Computed values

When Br6CdSi (R-3) is calculated with DFT (PBEsol), the elastic-constant Debye temperature T_D is 190.3 K. We ran r2SCAN+D3(BJ) on HgTe (Pnma) and found that its elastic-constant Debye temperature T_D is 108.6 K. In the lab, HgTe (F-43m) shows a Debye temperature of 141 K (from elastic constants, from ultrasonic elastic constants). When PdSiTe (Pca2_1) is calculated with SOGGA, the elastic-constant Debye temperature T_D is 327.9 K. When HfMn2V6 (C2/m) is calculated with r2SCAN meta-GGA, the elastic-constant Debye temperature T_D is 369.1 K. When TaS (P63/mmc) is calculated with r2SCAN meta-GGA, the elastic-constant Debye temperature T_D is 400.7 K. When As2IrMnSr (F222) is calculated with MACE-MPA-0 (machine-learned potential), the elastic-constant Debye temperature T_D is 224.0 K. We ran MACE-MPA-0 (machine-learned potential) on Ge2SiSn (Pmm2) and found that its elastic-constant Debye temperature T_D is 269.4 K. We ran r2SCAN meta-GGA on Nb3CAs (Cmcm) and found that its elastic-constant Debye temperature T_D is 432.2 K. We ran HISS+SOC on Al3BiGaP3 (R3m) and found that its elastic-constant Debye temperature T_D is 395.2 K. We ran DFT (PBEsol) on Ag2ZnSiSe2Te2 (C2) and found that its elastic-constant Debye temperature T_D is 194.7 K. We ran DFT (PBEsol) on MoRuSi (P-6m2) (on the lattice of MoRuGe) and found that its elastic-constant Debye temperature T_D is 433.5 K. We ran DFT (PBEsol) on PtRh5TaTi (Pmm2) and found that its elastic-constant Debye temperature T_D is 467.6 K.